DFT results

Within GGA-PBE, NiPd (I41/amd) is found to have a calculated E_gap of 0.0 eV.
Within HSE, Sr3CaN2Cl2 (Cm) is found to have a calculated E_gap of 3.1 eV.
Within r²SCAN, YCoAl4 (Pmma) is found to have a calculated E_gap of 0.0 eV.
Experimentally, CrCl3 (monoclinic layered, C2/m) has an optical gap of 3.1 eV (optical transmission). chromium(III) chloride (CrCl3) (R-3c) was studied in r²SCAN, where its calculated E_gap equals 1.3 eV.
otavite (cadmium carbonate) (R-3c) was studied in DD-RSH-CAM with spin-orbit coupling, where its calculated E_gap equals 6.8 eV.
Measurements on Bi2TeSe2 (alloy, R-3m) find a band gap of 0.25 eV (ARPES at 10-80 K). Bi2TeSe2 (R3m) was studied in HSE, where its calculated E_gap equals 0.8 eV.
Ce2MnN3 (Immm) was studied in r²SCAN, where its calculated E_gap equals 0.0 eV.
Experiment gives Li2MgGeO4 (orthorhombic Pmn2_1, Pmn21) a band gap of 5.47 eV (powder, 300 K, diffuse reflectance spectroscopy). Li2MgGeO4 (P2/c) was studied in HSE, where its calculated E_gap equals 6.1 eV.
Within r2SCAN+U, Ca2VO4 (P42/ncm) is found to have a calculated E_gap of 1.0 eV.
Within HSE, Ge2TeSe (R3m) is found to have a calculated E_gap of 0.8 eV.
Cu3TaSe2S2 (Cmm2) was studied in r²SCAN, where its calculated E_gap equals 1.9 eV.
RbSnBr3 (Cmcm) was studied in r2SCAN+rVV10, where its calculated E_gap equals 2.2 eV.
Within HSEsol, Ca2SbCl (I4_1/amd) is found to have a calculated E_gap of 1.6 eV.
Within r²SCAN, LuCuGe (P6_3mc) is found to have a calculated E_gap of 0.0 eV.
Within r2SCAN+rVV10, Th2O3Se (P4/nmm) is found to have a calculated E_gap of 1.6 eV.
Within HSEsol, Cs5PtCl3 (P-62m) is found to have a calculated E_gap of 2.2 eV.
LaSiBO5 stillwellite (P3_121) was studied in DD-r2SCANH with spin-orbit coupling, where its calculated E_gap equals 8.8 eV.
Within DFT-LDA, cesium hexafluorohafnate (Cs2HfF6) (R-3) is found to have a calculated E_gap of 7.3 eV.
Be2BCN (R3m) was studied in HSE, where its calculated E_gap equals 1.9 eV.
Within HSE, Cu5Ti2I13 (P1) is found to have a calculated E_gap of 0.9 eV.
SrY2Al2O7 (I4/mmm) was studied in r2SCANh, where its calculated E_gap equals 5.3 eV.
Within r²SCAN, YMnCo4 (P-6m2) is found to have a calculated E_gap of 0.0 eV.
Within HSE, Mg5TeO6(TeO3)2 (R3) is found to have a calculated E_gap of 4.8 eV.
Within DD-r2SCANH, Na2SiO3 (Cmc21) is found to have a calculated E_gap of 8.4 eV.